First-principles data

Task: estimate the r²SCAN result for Ag substituting for Sn in L12 Pt3Sn in Pm-3m (1 in 8).
Answer: lattice constant a 4.017 Å, mean distance from the doped site to its 12 nearest neighbours 2.847 Å and change in volume per atom -0.591 %

Q: What does r²SCAN give for Ge substituting for V in ScVO4 in C2/c (1 in 4)?
A: The lattice constant a is 6.883 Å, the lattice constant b is 10.61 Å, the lattice constant c is 4.868 Å, the mean distance from the doped site to its 4 nearest neighbours is 1.775 Å and the change in volume per atom is -0.034 %.

Task: estimate the r²SCAN result for ordered Cd0.5Hg0.5Te in P3m1, #156.
Answer: lattice constant a 4.638 Å and lattice constant c 22.82 Å

Q: What does r2SCAN+rVV10 give for SnCaBr4 in C2/m, #12?
A: The lattice constant a is 14.49 Å, the lattice constant b is 4.250 Å and the lattice constant c is 7.463 Å.

Task: estimate the GGA-PBEsol result for the Ge(In) defect in Ga9In2Mg in P4/mmm, #123 (1 out of 8).
Answer: lattice constant a 4.074 Å, lattice constant c 13.75 Å, mean distance from the doped site to its 12 nearest neighbours 2.994 Å and change in volume per atom -0.495 %

Task: estimate the r²SCAN result for the Hg(Ag) defect in chalcopyrite AGSe (10% Hg-doped).
Answer: lattice constant a 6.049 Å, lattice constant c 11.02 Å, mean distance from the doped site to its 4 nearest neighbours 2.770 Å and change in volume per atom 1.341 %

Task: estimate the GGA-PBEsol result for Rh3ReAs4 in Pm.
Answer: lattice constant a 5.656 Å, lattice constant b 3.501 Å, lattice constant c 6.209 Å, density 10.73 g/cm³, mean distance to the nearest neighbour 2.444 Å and mean distance from Re to its 10 nearest neighbours 2.704 Å

Task: estimate the r²SCAN result for the Mg(Ti) defect in InTi2N in P6_3/mmc, #194 (1 out of 16).
Answer: lattice constant a 3.092 Å, lattice constant c 13.95 Å, mean distance from the doped site to its 3 nearest neighbours 2.179 Å and change in volume per atom 0.886 %

Q: What does r²SCAN give for the Br(Se) defect in Ag2BaSiS3Se in Cm, #8 (1 out of 4)?
A: The lattice constant a is 8.096 Å, the lattice constant b is 9.732 Å, the lattice constant c is 6.303 Å, the mean distance from the doped site to its nearest neighbour is 2.413 Å and the change in volume per atom is 1.337 %.

Q: What does r²SCAN give for the Sb(Sn) defect in SnCs2Cl3Br in I4mm, #107 (1 out of 5)?
A: The lattice constant a is 5.583 Å, the lattice constant c is 17.64 Å, the mean distance from the doped site to its 6 nearest neighbours is 2.825 Å and the change in volume per atom is 0.309 %.

Q: What does GGA-PBEsol give for the Mn(Co) defect in SnCo2La5 in Fmmm, #69 (1 out of 8)?
A: The lattice constant a is 11.19 Å, the lattice constant b is 11.04 Å, the lattice constant c is 13.72 Å, the mean distance from the doped site to its 9 nearest neighbours is 2.965 Å and the change in volume per atom is 0.972 %.

Task: estimate the r²SCAN result for a 2D sheet of ReZrSe4.
Answer: lattice constant a 6.985 Å, lattice constant b 12.27 Å and height between the outermost atoms 3.590 Å

Q: What does r2SCAN+D3(BJ) give for Nb substituting for Ti in Hf4TiS10 in P-3m1 (1 in 4)?
A: The lattice constant a is 3.593 Å, the lattice constant c is 29.18 Å, the mean distance from the doped site to its 6 nearest neighbours is 2.497 Å and the change in volume per atom is 0.005 %.

Task: estimate the r²SCAN result for Sn5AuSb4 in I4/mmm, #139.
Answer: lattice constant a 4.286 Å and lattice constant c 30.16 Å

Q: What does r2SCAN+rVV10 give for ReSnS4 in Pmma, #51?
A: The lattice constant a is 9.553 Å, the lattice constant b is 3.131 Å, the lattice constant c is 8.129 Å, the density is 5.916 g/cm³, the mean distance to the nearest neighbour is 2.308 Å and the mean spacing of the layers is 8.130 Å.

Task: estimate the GGA-PBEsol result for L21 AlCo2Mn.
Answer: lattice constant a 5.624 Å, density 7.460 g/cm³, mean distance to the nearest neighbour 2.435 Å and mean distance from Co to its 8 nearest neighbours 2.435 Å
Experimentally, it has a = 5.756 Å.

Q: What does r²SCAN give for the S(Sb) defect (site 5 of 5) in In7P2Sb5 in P1, #1 (1 out of 10)?
A: The lattice constant a is 4.503 Å, the lattice constant b is 7.772 Å, the lattice constant c is 13.40 Å, the mean distance from the doped site to its 4 nearest neighbours is 2.695 Å and the change in volume per atom is -0.984 %.

Task: estimate the HSE result for the Pd(Mo) defect in tetragonal strontium molybdate (1 out of 4).
Answer: lattice constant a 5.410 Å, lattice constant c 12.12 Å, mean distance from the doped site to its 4 nearest neighbours 1.794 Å and change in volume per atom 0.183 %

Q: What does r²SCAN give for the Ag(Au) defect in In3Au2 in P-3m1, #164 (16.7% Ag-doped)?
A: The lattice constant a is 4.583 Å, the lattice constant c is 6.387 Å, the mean distance from the doped site to its 11 nearest neighbours is 3.103 Å and the change in volume per atom is -0.032 %.

Task: estimate the r²SCAN result for Ac3O4I in P4/mmm, #123.
Answer: lattice constant a 4.274 Å and lattice constant c 10.17 Å

Q: What does rVV10 give for S substituting for Se (site 2 of 4) in GaPSe4 in P-1 (1 in 24)?
A: The lattice constant a is 6.158 Å, the lattice constant b is 6.297 Å, the lattice constant c is 10.41 Å, the mean distance from the doped site to its 2 nearest neighbours is 2.218 Å and the change in volume per atom is -0.091 %.

Task: estimate the r²SCAN result for Mn substituting for Ni (4-fold site) in Ca2CoNi3As4 in C222 (1 in 9).
Answer: lattice constant a 5.843 Å, lattice constant b 5.819 Å, lattice constant c 9.744 Å, mean distance from the doped site to its 4 nearest neighbours 2.541 Å and change in volume per atom 2.232 %

Task: estimate the r²SCAN result for W substituting for Si in Ta2Si in I4/mcm (1 in 8).
Answer: lattice constant a 6.217 Å, lattice constant c 5.080 Å, mean distance from the doped site to its 10 nearest neighbours 2.654 Å and change in volume per atom 2.209 %

Task: estimate the r²SCAN result for the Bi(Zn) defect (site 4 of 5) in 15R-zinc sulphide (1 out of 15).
Answer: lattice constant a 3.855 Å, lattice constant c 47.42 Å, mean distance from the doped site to its 4 nearest neighbours 2.778 Å and change in volume per atom 3.703 %

Task: estimate the r²SCAN result for ZrSc2N3 in P-3m1, #164.
Answer: lattice constant a 3.201 Å and lattice constant c 7.841 Å

Task: estimate the GGA-PBEsol result for the Pd(W) defect in D019 Ir3W in P6_3/mmc, #194 (1 out of 6).
Answer: lattice constant a 5.490 Å, lattice constant c 4.390 Å, mean distance from the doped site to its 12 nearest neighbours 2.751 Å and change in volume per atom -0.062 %

Task: estimate the r²SCAN result for ScYB4 in P6/mmm, #191.
Answer: lattice constant a 3.215 Å and lattice constant c 7.409 Å

Task: estimate the r²SCAN result for ZrPd6Zn in P4/mmm.
Answer: lattice constant a 5.612 Å and lattice constant c 3.889 Å

Q: What does r²SCAN give for the Zn(Ge) defect in Mo4VGeSi2 in C2/c, #15 (1 out of 4)?
A: The lattice constant a is 10.83 Å, the lattice constant b is 9.697 Å, the lattice constant c is 4.826 Å, the mean distance from the doped site to its 10 nearest neighbours is 2.613 Å and the change in volume per atom is -0.209 %.

Task: estimate the r²SCAN result for FeMgC2O6 in R-3, #148.
Answer: lattice constant a 4.665 Å and lattice constant c 15.03 Å

Q: What does r²SCAN give for the In(Cd) defect (site 4 of 6) in ordered CdS0.5Te0.5 in Pm, #6 (1 out of 12)?
A: The lattice constant a is 7.628 Å, the lattice constant b is 4.408 Å, the lattice constant c is 10.89 Å, the mean distance from the doped site to its 4 nearest neighbours is 2.777 Å and the change in volume per atom is 1.210 %.

Q: What does r²SCAN give for the Si(Ga) defect in AlGa2Ir3 in P4/mmm, #123 (1 out of 8)?
A: The lattice constant a is 2.938 Å, the lattice constant c is 9.501 Å, the mean distance from the doped site to its 8 nearest neighbours is 2.565 Å and the change in volume per atom is -0.272 %.